Calculated properties

When c-Na$_3$PSe$_4$ is calculated with HSE06 hybrid DFT, the calculated smallest direct band-gap energy E$_g$,dir is 2.01 eV.

We ran HSE06 hybrid DFT on K$_4$MgF$_6$ (R-3c, No. 167) and found that its calculated smallest direct band-gap energy E$_g$,dir is 8.47 eV.

When Sr$_4$CdO$_5$ (I4/m, No. 87) is calculated with HSE06 hybrid DFT, the calculated smallest direct band-gap energy E$_g$,dir is 3.87 eV.

We ran HSE06 hybrid DFT on MgSeO$_3$ (R-3, No. 148) and found that its calculated smallest direct band-gap energy E$_g$,dir is 5.62 eV and its calculated electronic band gap E$_g$ with SOC included is 5.61 eV.

When MgZn3S4 (P-43m) is calculated with HSE06 hybrid DFT, the calculated smallest direct band-gap energy E$_g$,dir is 3.62 eV. Measurements on Zn0.75Mg0.25S (alloy, P63mc) find a band gap of 3.95 eV (film, 300 K, optical transmission).

When K$_2$Ti$_2$O$_5$ (C2/m, No. 12) is calculated with HSE06 hybrid DFT, the calculated smallest direct band-gap energy E$_g$,dir is 5.06 eV.

When AuAsS (Pca21) is calculated with HSE06+D3, the calculated smallest direct band-gap energy E$_g$,dir is 1.04 eV, the density ρ is 8.14 g/cm^3 and the energy above the convex hull of competing phases is 58 meV atom⁻¹.

When CuIn3P2Te2 (P-4m2) is calculated with r²SCANh, the calculated smallest direct band-gap energy E$_g$,dir is 0.82 eV, the calculated electronic band gap E$_g$ with SOC included is 0.68 eV, the density ρ is 5.42 g/cm^3 and the energy above the convex hull of competing phases is 13 meV atom⁻¹.

We ran HSE06 hybrid DFT on K$_2$AsTe$_3$ (P2$_1$/c, No. 14) and found that its calculated smallest direct band-gap energy E$_g$,dir is 1.52 eV.

We ran HSE06 hybrid DFT on ZnBeO$_2$ (I-42d, No. 122) and found that its calculated smallest direct band-gap energy E$_g$,dir is 4.55 eV.

We ran HSE06 hybrid DFT on GdTa$_7$O$_{19}$ (P-6c2, No. 188) and found that its calculated smallest direct band-gap energy E$_g$,dir is 4.80 eV and its calculated electronic band gap E$_g$ with SOC included is 4.65 eV.

When GaMoO3 (C2/c) is calculated with r²SCAN+U, the calculated smallest direct band-gap energy E$_g$,dir is 2.34 eV and the calculated electronic band gap E$_g$ with SOC included is 2.21 eV.

We ran HSE06 hybrid DFT on Au$_2$GeF$_8$ (P-1, No. 2) and found that its calculated smallest direct band-gap energy E$_g$,dir is 3.02 eV.

When CuInTeS (I2$_1$2$_1$2$_1$, No. 24) is calculated with HSE06 hybrid DFT, the calculated smallest direct band-gap energy E$_g$,dir is 0.81 eV.

We ran HSE06 hybrid DFT on Gd$_2$AsO$_5$ (P4/n, No. 85) and found that its calculated smallest direct band-gap energy E$_g$,dir is 4.37 eV.

We ran HSE06 hybrid DFT on AlGeP (P3m1) and found that its calculated smallest direct band-gap energy E$_g$,dir is 1.78 eV.